Calculated properties

r²SCAN+D3(BJ) run on SbAlSe3 (R3m) (remark: without LO-TO splitting) finished: ω_max(Γ) = 330 cm-1
rev-vdW-DF2 run on AuAlS2 (Ibam) (remark: without LO-TO splitting) finished: ω_max(Γ) = 487 cm-1
optB88-vdW run on rock-salt GaTe (Fm-3m), (001) in-plane biaxial strain of +2.25% (remark: without LO-TO splitting) finished: ω_max(Γ) = 103 cm-1 [observed: unstrained GaTe (C2/m): highest zone-centre phonon = 284 cm⁻¹ (Raman scattering)]
PET-OMAD-S (machine-learned potential) run on alpha-AgGaO2 (R-3m), uniaxially strained by +2% along [11-20], zero transverse strain (remark: without LO-TO splitting) finished: ω_max(Γ) = 627 cm-1 [observed: unstrained AgGaO2 (3-layer polytype, R-3m): highest zone-centre phonon = 674 cm⁻¹ (powder, Raman)]
HSE run on HgZn2SeTe2 (Imm2) (remark: without LO-TO splitting) finished: ω_max(Γ) = 195 cm-1
r²SCAN run on YGaF6 (Fm-3m), (001) in-plane biaxial strain of +1% (remark: without LO-TO splitting) finished: ω_max(Γ) = 636 cm-1
HSE run on MoPt2 (Immm), -3% uniaxial strain along [010] (remark: without LO-TO splitting) finished: ω_max(Γ) = 193 cm-1
LDA run on CsZnBiBr6 (P312) (remark: without LO-TO splitting) finished: ω_max(Γ) = 178 cm-1